formula	space group	theory	E_form [eV per atom]	experiment
PdIn	P63/mmc	DFT (PBEsol)	-0.43	PdIn (Pm-3m): formation enthalpy -122.8 kJ/mol, or -0.6364 eV/atom (powder, 320 K, liquid-tin solution calorimetry)
BaSr7Sn16	Pm	DFT (PBEsol)	-0.55	-